First-principles data

Within DFT-r2SCAN, La₂Cu₉Al₈ intermetallic (#166) is found to have an average volume per atom of 15 Å³ per atom.
the lithium bismuth sulfide Li₅BiS₄ (#166) was studied in r2SCAN+rVV10, where its mass density equals 3.41 g cm⁻³, its formation energy ΔE_cp relative to the most competing phases equals 22 meV/atom and its cohesive energy of the solid equals 3.53 eV atom⁻¹.
Within the learned potential PET-MAD, at its own relaxed structure and not DFT's, the beryllium titanium nitride BeTi₂N₃ (#10) is found to have a MLIP-relaxed volume of 9.12 Å³ per atom, a MLIP formation energy (MLIP-relaxed structures) of -1.578 eV atom⁻¹ and a ML-potential decomposition energy (negative if stable, all structures relaxed with the same potential) of 69 meV/atom.
K₃AgAu₂Bi₂ intermetallic (#6) was studied in r2SCAN+rVV10, where its formation enthalpy equals -0.3 eV atom⁻¹.
the rubidium nickel chloride RbNiCl₃ (#194) was studied in DFT-r2SCAN, where its maximum local magnetic moment equals 1.59 μ_B, its magnetization equals 0.00 T and its energy advantage of parallel spin alignment over the best alternative arrangement equals -7 meV per magnetic atom. In the lab, it shows an ordered moment of 1.3 μB (for Ni, at a low temperature, by neutron scattering).
Within DFT-r2SCAN, LuMn6Sn6 (P6/mmm) is found to have a maximum local magnetic moment of 3.61 μ_B, a magnetization of 0.00 T, an abs((N_↑ − N_↓)/(N_↑ + N_↓)) at E_F of 0.0 % and an energy advantage of parallel spin alignment over the best alternative arrangement of -8 meV per magnetic atom. Experimentally, it has an ordered moment of 2.15 μB (for Mn, 2 K, neutron diffraction).
Within DFT-HSE06, the cadmium gallium aluminum telluride CdGaAlTe₄ (#82) is found to have a calculated smallest direct gap of 2.07 eV.
Within DFT-r2SCAN, SrPd₂Tl₂ intermetallic (#139) is found to have a net magnetization of 0.0 μB/atom.